Simulation summary

With G0W0 from HSE06, we obtain for aluminum antimonide [F4̄3m, No. 216] (geometry from r2SCAN plus rVV10 nonlocal correlation) a calculated Eg^dir of 2.62 eV. Experimentally, it has a smallest direct gap of 2.3 eV (zincblende, 295 K, critical point E0, electroreflectance).
Calculations on copper aluminate spinel with vdW-DF-cx yield an average volume per atom of 9.5 Å^3/atom. Measurements on it find a volume of 9.33 Å³/atom (diffraction).
Calculations on intermetallic IrSn₂ [Fm3̄m, No. 225] with LDA yield a ΔEf of -0.30 eV/atom.
Calculations on o-C₃Fe₇ [Pnma, No. 62] with LDA yield a magnetic moment per atom of 0.77 μ_B/atom.